Computed values

| crystal | symmetry | system | experiment | functional | remark | computed band gap [eV] |
|---|---|---|---|---|---|---|
| tetragonal ZrCu₂AgSe₄ | I4̄2m | - | - | GGA-PBEsol | - | 0.00 |
| hexagonal GaTi₄SiC₂ | P6̄m2 | using the Ti₄CdSiC₂ cell parameters | - | r²SCAN+SOC | - | 0.00 |
| tetragonal GaCuOTe | P4/nmm | - | - | HSE | - | 0.00 |
| famatinite Cu3SbS4 | I-42m | +0.5% uniaxial strain along [001] | unstrained Cu3SbS4 (famatinite, I-42m): band gap = 0.74 eV (298 K) | HSE | doubtful | 0.47 |
| rhombohedral Ta₂LiNaO₆ | R3 | R3 ordering, 50% unlike pairs | - | r²SCAN | - | 2.22 |
| tetragonal ZnFe₈ | I4/mmm | - | - | PBEsol+DMFT | - | 0.00 |
| RbCaSbBr6 | P-31c | - | - | PBEsol0 | - | 4.68 |
| PbPdSe2O6 | C2/c | on the lattice of BaPdSe2O6 | - | DD-RSH-CAM | - | 4.68 |
| Li4SiGeS6 | P1 | - | - | GW (G0W0 from r²SCAN) | - | 4.68 |
| monoclinic InRuSe₄ | P2₁/c | - | - | HSE | - | 0.00 |
| rhombohedral NiSrBr₆ | R3̄ | - | - | PBEsol+DMFT | - | 0.68 |
| monoclinic Pb₅Ge₆C | Pm | - | - | HSE | - | 0.00 |
| monoclinic C₆F₄S₄ | P2₁/c | - | - | evGW@r²SCAN | - | 3.56 |
| orthorhombic AlRu₃Ti₄ | Pmmm | - | - | TPSS | - | 0.00 |
| triclinic Ba₄Si₂N₄Br₂ICl | P1 | using the Ba₄C₂N₄Br₂ICl cell parameters | - | LDA | - | 2.21 |
| Cd3Hg2SSe4 | R3m | - | - | SCAN0 | - | 1.23 |
| monoclinic MnBSn | P2₁/m | - | - | HSE | doubtful | 0.73 |
| triclinic C₆H₆N₄O₂ | P1̄ | -2% isotropic strain within the (100) plane | - | HISS | - | 4.62 |
| tetragonal ZnZrMg | P4/nmm | +4.5% shear deformation between [100] and [001] | - | HSE | - | 0.00 |
| Sr3C | Cmme | at 1 GPa | - | HSE | - | 0.00 |
| monoclinic stannous pyrophosphate | P2₁/c | using the Cu₂P₂O₇ cell parameters | - | HSE | - | 3.11 |
| monoclinic Ni₂Pt₂Co₃Fe₃ | Pm | - | - | mBEEF | - | 0.00 |
| VSe | Cmcm | - | - | r²SCAN | - | 1.11 |
| trigonal Ti₃AsO₂ | P3̄m1 | - | - | HISS | - | 0.00 |
| BaSr2Li4 | Immm | - | - | HISS | doubtful: it relaxed to a cell whose proportions differ from the given one's by over 8% | 0.00 |
| trigonal VLiCs₂I₆ | P3̄m1 | +3% uniaxial strain parallel to [0001] | - | WC | - | 0.00 |
| triclinic Cd₂SnCaO₄ | P1 | - | - | HSE | - | 2.52 |
| ScPd6Ge2 | P-62m | - | - | HSE | - | 0.00 |
| triclinic copper tungstate | - | +2% uniaxial strain parallel to [001] | unstrained CuWO4 (triclinic, wolframite-related, P-1): band gap = 2.3 eV (300 K, optical absorption) | SOGGA | - | 0.00 |
| Pb3SnCd2Te6 | P-3m1 | P-3m1 order with 17% unlike pairs | - | r²SCAN | - | 0.20 |
| tetragonal CuKSe | P4/nmm | - | - | CAM-B3LYP | - | 4.14 |
| tetragonal USiS | P4/nmm | +2.4% isotropic strain within the (001) plane | - | HISS | - | 0.00 |